| Crystal | Space group | Functional | Remark | Bulk modulus [GPa] | measured |
|---|---|---|---|---|---|
| CuSiP<sub>2</sub> | I-42d | PET-OMat-S (machine-learned potential) | - | 89 | - |
| Mg<sub>2</sub>CdPI<sub>2</sub>Cl | P4/mmm | PET-OMAD-S (machine-learned potential) | - | 54 | - |
| Hf<sub>5</sub>NbC<sub>2</sub>N<sub>4</sub> | P-3m1 | MACE-MPA-0 (machine-learned potential) | - | 280 | - |
| Te | Pm-3m | vdW-DF-cx | - | 59 | Te (trigonal chain structure, P3121): bulk modulus 19.4 GPa (high-pressure x-ray diffraction) |
| Sr<sub>3</sub>PbF<sub>8</sub> | Pm-3m | PBEsol+D3 | - | 83 | - |
| InGaAlN<sub>3</sub> | P3m1 | SevenNet-l3i5 (machine-learned potential) | - | 153 | - |
| PdNi7Si8 | Cm | MACE-MPA-0 (machine-learned potential) | - | 161 | - |
| ScInN2 | R-3m | SevenNet-l3i5 (machine-learned potential) | - | 174 | - |
| FeCo2Pd | P4/mmm | PET-OMat-S (machine-learned potential) | - | 169 | - |
| CuCd<sub>3</sub> | Pm-3m | DFT-PBE | - | 63 | - |
| InBAl<sub>2</sub>As<sub>4</sub> | Pm | PET-MAD-S 1.6 (machine-learned potential) | - | 73 | - |
| ZrSn<sub>3</sub>S<sub>8</sub> | R-3m | DFT-PBEsol | - | 39 | - |
| Ba3ZrSn2O9 | Cmmm | MACE-MPA-0+D3(BJ) (machine-learned potential) | - | 143 | - |
| Al2SeS | R3m | MACE-MPA-0+D3(BJ) (machine-learned potential) | - | 37 | - |
| K<sub>3</sub>Ca<sub>2</sub>SbO<sub>6</sub> | Fddd | MACE-MPA-0+D3(BJ) (machine-learned potential) | - | 78 | - |
| V<sub>3</sub>Hf<sub>2</sub>Ta<sub>3</sub>C<sub>8</sub> | Pm | PET-OMAD-S (machine-learned potential) | - | 266 | - |
| rock salt YAs | - | rev-vdW-DF2 | - | 79 | - |
| RuTaO<sub>4</sub> | Cmmm | PET-OMat-S (machine-learned potential) | - | 215 | - |
| Ga<sub>6</sub>SbBi<sub>5</sub> | Pmm2 | MACE-MPA-0 (machine-learned potential) | - | 45 | - |
| WSiC<sub>2</sub> | P3m1 | DFT-r2SCAN | - | 245 | - |
| InN | - | r²SCAN+rVV10 | - | 143 | bulk modulus 144 GPa (wurtzite, X-ray diffraction) |
| Hg2SSe | P63mc | PET-MAD-S 1.6 (machine-learned potential) | - | 50 | - |
| Al<sub>4</sub>NPAs<sub>2</sub> | Cm | GFN1-xTB (tight binding) | - | 71 | - |
| AgO<sub>4</sub>I | I-42m | PBE+D3(BJ) | doubtful | 34 | - |